| Formula | Space group | System | Theory | Remark | Calculated band-gap energy [eV] | experiment |
|---|---|---|---|---|---|---|
| CdI2-type hafnium diselenide | - | +3% uniaxial strain along [0001], other dimensions held | MN12-SX | - | 1.33 | unstrained HfSe2 (P-3m1): band gap = 1.0 eV (295 K, scanning tunnelling spectroscopy) |
| ZnAl2SnN4 | P1 | - | GGA-PBEsol | - | 0.59 | - |
| Sn2ZrS4Te2 | P-3m1 | at 2 GPa | DFT-LDA | - | 0.00 | - |
| HfPtSSe3 | Cm | - | M06 | - | 2.06 | - |
| H2V2O5 | C2/m | +2.4% biaxial strain in the (001) plane | HSE | - | 2.23 | H2V2O5 (C2/m): optical gap = 1.2 eV (nanostructure, absorption onset from reflectance) |
| TaSn2PtS8 | P2/m | -0.5% biaxial strain in the (001) plane | r2SCAN+rVV10 | - | 0.00 | - |
| TiPt2Al5 | I4/mmm | +1.2% uniaxial strain along [100] | r²SCAN | - | 0.00 | - |
| pyrite-type SiN2 | - | +2.4% uniaxial strain along [001], other dimensions held | HSE | - | 6.67 | - |
| C12H20CoN2O12 | C2/m | at 0.5 GPa | HLE16 | - | 0.99 | - |
| TlIBr6 | P-1 | - | RS-DDH | - | 2.89 | - |
| rock-salt calcium oxide | - | -3.6% biaxial strain in the (110) plane, other dimensions held | HSE12 | - | 5.70 | unstrained CaO (rocksalt, Fm-3m): band gap = 6.9 eV |
| MnNi6Zn | P-6m2 | -1.2% uniaxial strain along [1-100] | OFR2 | - | 0.00 | - |
| Pd2In3 | P63/mmc | - | HSE | - | 0.00 | - |
| Ta4Ru2NiAl9 | P4mm | - | HSE12s | - | 0.00 | - |
| germanium carbide | P63/mmc | - | evGW0@r2SCAN | - | 0.92 | - |
| CuFeBr2I2 | P1 | - | r²SCAN | - | 0.85 | - |
| FrHgCu2S2 | C2/m | - | HSE | - | 0.00 | - |
| Co2CrGaO6 | R3 | +1.6% biaxial strain in the (0001) plane, other dimensions held | HSE | - | 2.81 | - |
| RuNi2Cu3 | Pm | - | HSE | - | 0.00 | - |
| V2Al | Fmmm | - | HSE | - | 0.00 | - |
| C4H8N2O2Se | P-1 | +0.5% biaxial strain in the (010) plane | PBEsol+D3(BJ) | - | 2.41 | - |
| Cu2MgCl4 | Aem2 | at 0.5 GPa | r2SCAN0 | - | 3.89 | - |
| nitrogen | Immm | at 3 GPa | rev-vdW-DF2 | - | 6.20 | N2 (Pa-3): optical gap = 8.5 eV (film, 6 K, VUV absorption) |
| kyanite (Al2SiO5) | P-1 | +2% biaxial strain in the (001) plane | WC | doubtful: a label or description may not fit the structure that was computed | 5.42 | unstrained Al2SiO5 (kyanite, P-1): band gap = 9.4 eV (300 K, normal-incidence specular reflectance) |
| CdHfF6 | R-3 | on the lattice of CoHfF6 | GGA-PBEsol | - | 5.70 | - |
| C8H24Al2N2 | P21/c | - | r2SCAN+D3(BJ) | - | 5.65 | - |
| Nb2WReS8 | Amm2 | - | SG4 | - | 0.00 | - |
| SrCu6F8 | R-3 | +1.5% biaxial strain in the (0001) plane | evGW0@r2SCAN | - | 1.91 | - |
| NaTi2O4 | Fd-3m | - | HSE | - | 0.00 | - |
| CoAu2Sn2 | P3m1 | - | HSEsol | - | 0.00 | - |
| Co5Pt4Ni | Pmmm | - | DFT-LDA | - | 0.00 | - |
| MoNbGe2 | P-6m2 | at 5 GPa | r²SCAN | - | 0.00 | - |